DFT results

Crystal  Space group  Case  Functional  Result  lab value
cubic CeO2  -  -  PBEsol  mean atomic volume 13.1 Å³ per atom  volume 13.18 Å³/atom (298 K, diffraction)
CrAlSe3  P21/m  sheet, 1 layer  TASK  E_vac − E_CBM 5.11 eV  -
Zr2TiSi2  P4/mbm  vanadium-for-Ti substitution, 1 in 6  r2SCAN+SOC  substitutional energy 0.49 eV  -
Mn4Al3GaGe4  I4mm  -  PET-OMat-S (machine-learned potential)  formation enthalpy -0.20 eV per atom  -